Q: What does r²SCAN+rVV10 give for Cs₈PdI₆ in Pm-3m, No. 221?
A: The mean atomic volume is 48.9 Å3/atom.

Task: estimate the r²SCAN result for Hf₃SiO₈ in P-43m, No. 215.
Answer: mean atomic volume 10.4 Å3/atom

Q: What does r²SCAN+rVV10 give for tungsten trisulfide (WS₃) in Amm2, No. 38?
A: The mean atomic volume is 28.6 Å3/atom.

Q: What does r²SCAN give for alpha-V₃S?
A: The mean atomic volume is 12.5 Å3/atom.
Measurements on it find a volume of 12.86 Å³/atom (diffraction).

Q: What does r²SCAN give for Ti₂Au₂Zn in I4/mmm, No. 139?
A: The mean atomic volume is 16.3 Å3/atom.

Q: What does r²SCAN give for strontium carbide (SrC₂) in C2/m, No. 12?
A: The mean atomic volume is 19.4 Å3/atom.
Measurements on SrC2 (I4/mmm) find a volume of 19.09 Å³/atom (diffraction).

Task: estimate the r²SCAN+rVV10 result for TlTaF₈ in C2/c, No. 15.
Answer: mean atomic volume 14.7 Å3/atom

Q: What does r²SCAN+U give for chromium molybdate (Cr₂Mo₃O₁₂) in R-3c, No. 167?
A: The mean atomic volume is 17.0 Å3/atom.

Task: estimate the r²SCAN+D4 result for AsPSe3 in P21/c.
Answer: mean atomic volume 27.1 Å3/atom

Q: What does r²SCAN give for Ni₉Sb₈ in P-6m2, No. 187?
A: The mean atomic volume is 16.6 Å3/atom.

Q: What does r²SCAN give for BiAuTe in P2₁3, No. 198?
A: The mean atomic volume is 28.2 Å3/atom.

Q: What does r²SCANh give for Li11CuZr4Nb4Te8O48 in P1?
A: The mean atomic volume is 11.0 Å3/atom.